r2SCAN meta-GGA predicts that HfAl₂Mn₂ON₄ (R3̄m) has a volume of 11.2 Å³/atom.
r²SCAN+rVV10 gives Pd₂LiNa₃H₁₂ (P4̄m2) a volume of 9.9 Å³/atom.
As measured, SnNb2O6 (C2/c) has a volume of 12.87 Å³/atom (diffraction). r²SCAN+rVV10 predicts that foordite tin niobate has a volume of 12.9 Å³/atom.
r²SCAN+rVV10 gives Ba3Pd2Cu2 (R-3m) a volume of 31.1 Å³/atom.
Experimentally, VO(PO4) (Pnma) has a volume of 11.87 Å³/atom (diffraction). r2SCAN meta-GGA gives vanadium oxyphosphate (Imm2) a volume of 11.7 Å³/atom.
r2SCAN meta-GGA predicts that Co3BeSi4 (Immm) has a volume of 11.5 Å³/atom.
r²SCAN+U gives CrMg₂Na₄SiO₈ (P1) a volume of 13.0 Å³/atom.
Experimentally, Bi2S3 (Pnma) has a volume of 24.91 Å³/atom (diffraction). r²SCAN+D4 gives bismuth trisulfide (C2/m) a volume of 27.4 Å³/atom.
r²SCAN+rVV10 predicts that Ga₂In₂ZnAs₄Te (R3m) has a volume of 25.9 Å³/atom.
As measured, LuOBr (P4/nmm) has a volume of 19.73 Å³/atom (293 K, diffraction). r²SCAN+rVV10 predicts that lutetium oxybromide (P4/nmm) has a volume of 19.4 Å³/atom.
r2SCAN meta-GGA gives CaB₂C₁₄ (Cmm2) a volume of 11.3 Å³/atom.
r2SCAN meta-GGA predicts that Y₂Ba₂O₅ (C2/m) has a volume of 17.4 Å³/atom.
r2SCAN meta-GGA predicts that Zn₂MgSb₂ (P3̄m1) has a volume of 23.4 Å³/atom.
r²SCAN+rVV10 predicts that Bi2Br5Cl (Pm) has a volume of 34.4 Å³/atom.
r2SCAN meta-GGA gives Ti₃ScB₆ (Amm2) a volume of 9.8 Å³/atom.
r²SCAN+rVV10 predicts that In₂Cs₂O₃ (Pnc2) has a volume of 21.9 Å³/atom.
r2SCAN meta-GGA gives Fe₆GeTe₄Se₄ (C222) a volume of 25.7 Å³/atom.
r2SCAN meta-GGA predicts that AlBe₂Si₃O₅N₃ (Pm) has a volume of 9.8 Å³/atom.
r2SCAN meta-GGA gives Ni2Pt (Immm) a volume of 12.3 Å³/atom.
r²SCAN+rVV10 gives scandium oxyiodide (C2/m) a volume of 22.3 Å³/atom.
r²SCAN+U gives K2BiNi3O8 (P21/c) a volume of 14.1 Å³/atom.
r2SCAN meta-GGA predicts that PaRhGe (Pnma) has a volume of 19.0 Å³/atom.
r2SCAN meta-GGA predicts that GeTa5N4 (P-6m2) has a volume of 11.9 Å³/atom.
r²SCAN+U predicts that TiCuGd₂O₆ (P1̄) has a volume of 11.6 Å³/atom.
vdW-DF3-opt2 gives Pd₂Rb₄PoSe₂S (Pmm2) a volume of 30.1 Å³/atom.
r2SCAN meta-GGA gives Si₇As₅ (P2/m) a volume of 23.9 Å³/atom.
Experimentally, As2Te3 (C2/m) has a volume of 28.35 Å³/atom (300 K, diffraction). r²SCAN+rVV10 predicts that β-arsenic(III) telluride (R3̄m) has a volume of 28.3 Å³/atom.
r²SCAN+rVV10 predicts that HgRbCsGe (Ama2) has a volume of 38.0 Å³/atom.
r²SCAN+rVV10 predicts that Ca2PbS3 (P-3m1) has a volume of 24.0 Å³/atom.
r2SCAN meta-GGA gives Pd₃Hf₄Se (Amm2) a volume of 18.5 Å³/atom.
GGA-PBEsol gives Nb3Mo2Ru2Ga2 (I4/mmm) a volume of 15.3 Å³/atom.
r²SCAN+rVV10 predicts that PbLi₄Te₃ (R3̄m) has a volume of 25.8 Å³/atom.